DFT results

Calculations on CoNi₄ in I4/mmm with LDA (remark: without LO-TO splitting) yield a highest-frequency Γ mode without LO–TO splitting of 305 cm-1.
With r2SCAN, we obtain for KMg₄As₃ in R3̄m a ΔHf of -0.80 eV/atom.
With PBEsol, we obtain for Co₂PtMn in Pmmm (remark: not the ground state) a DOS within ~0.2 eV of EF of 1.593 states/eV per atom, an average vF of 2.154 10⁵ m/s, a spin polarisation in the vicinity of the Fermi level of 3.46 %, a maximum spin magnetic moment on a single atom of 1.467 μ_B and a mL (most magnetic element) of 0.001 μ_B.
With r2SCAN, we obtain for NiTaNb2W4 in C2/m (-2% biaxial strain in the (001) plane) an a-axis length of 5.402 angstrom, a unit-cell parameter b of 8.842 angstrom, a c-axis lattice parameter of 5.582 angstrom, a D_calc of 15.31 g/cc, a mean nearest-neighbour distance of 2.701 angstrom and a shortest bond length from Ta to its first coordination sphere of 2.701 angstrom.
Calculations on Hf₅Pt₃ in P4̄m2 with PET-MAD-S 1.6 (machine-learned potential) yield a bulk modulus B of 153 GPa.
Calculations on Ba3LaAg4 in P4/mmm with OFR2 (remark: doubtful: it includes the strain energy of another functional's geometry) yield a ΔHf of -0.21 eV/atom.
Calculations on PtS in P4₂/m ((100)-plane biaxial strain: +1%) with LDA (remark: doubtful: the gap is so narrow that the bands may be crossed or inverted) yield a calculated VBM–CBM gap of 0.04 eV. When unstrained PtS (P42/mmc) is measured, the optical gap is 1.4 eV (at an unstated temperature, by diffuse reflectance).
Calculations on Cd2Zn3S3Se2 in R3m with PBE0 yield a calculated VBM–CBM gap of 2.97 eV.
With HSE06+D3, we obtain for C₂Cl₄N₃P in Cmcm (-2% [001] uniaxial strain) a maximum distance from Cl to its first-shell neighbors of 1.962 angstrom and an average Poisson strain of 0.162 %.
With HSE06, we obtain for Hf₂Ti₄NiSb in Pm a cell volume per atom of 17.6 Å³/atom.
With mBEEF, we obtain for YRh₂Al₂ in I4/mmm (cell parameters taken from YCo₂Al₂) a DOS within ~0.2 eV of EF of 0.484 states/eV per atom.
Calculations on TlCdCrCl6 in P312 with rSCAN yield a maximum spin magnetic moment on a single atom of 2.753 μ_B.
Calculations on Ca₃Ga₄Sn₂ in C2/m with PBEsol yield a calculated VBM–CBM gap of 0.00 eV.
With SevenNet-0 (machine-learned potential), we obtain for Ag₄PdCu₃ in C2/m a ΔHf of 0.06 eV/atom.
With SevenNet-l3i5+D3(BJ) (machine-learned potential), we obtain for HfSn₄Se₁₀ in P3̄m1 ((0001)-plane biaxial strain: +0.75%) a cell volume per atom of 26.1 Å³/atom.
With vdW-DF3-opt2, we obtain for MgS in P6₃mc (initialized in the P63mc phase) a ΔHf of -1.58 eV/atom. Experiment gives MgS (Fm-3m) a formation enthalpy of -346 kJ/mol (298.15 K).
With r2SCAN, we obtain for DyZnSi in P-6m2 a cell volume per atom of 19.8 Å³/atom.
Calculations on C₂Br₆Zn in P2₁/c (under an applied pressure of 2 GPa) with rVV10 yield a cell volume per atom of 25.4 Å³/atom.
With PBEsol, we obtain for CsCdBiBr₆ in P312 a cell volume per atom of 40.5 Å³/atom.
Calculations on Sc3Fe2Cu6Ni in R-3m with PBEsol yield a D_calc of 6.953 g/cc, a mean nearest-neighbour distance of 2.511 angstrom, an a-axis length of 4.816 angstrom, a c-axis lattice parameter of 24.49 angstrom and a ⟨dNN⟩ (Cu site, 7-fold coordination) of 2.435 angstrom.
With LDA, we obtain for B₂O₃-I (+1.5% [0001] uniaxial strain) a conduction-band effective mass of 1.62 mₑ.
With HSE06, we obtain for CsFeF₆ in R3̄ a mh* (harmonic average over directions) of 5.804 mₑ and a maximum spin magnetic moment on a single atom of 2.761 μ_B.
With PET-OMat-S (machine-learned potential), we obtain for V₃CuN in Pm3̄m (cell parameters taken from Co₃CuN) a Hill shear modulus of 89.28 GPa, a Young's modulus (Voigt–Reuss–Hill average) of 248.4 GPa, an elastic stiffness c11 of 631.8 GPa, an elastic stiffness c12 of 253.5 GPa, an elastic stiffness c44 of 51.14 GPa and an isotropic Poisson ratio (VRH) of 0.391.
With SOGGA, we obtain for FePt₂Zn in P4/mmm ((001)-plane biaxial strain: -1.2%) a net magnetization of 0.85 μB/atom.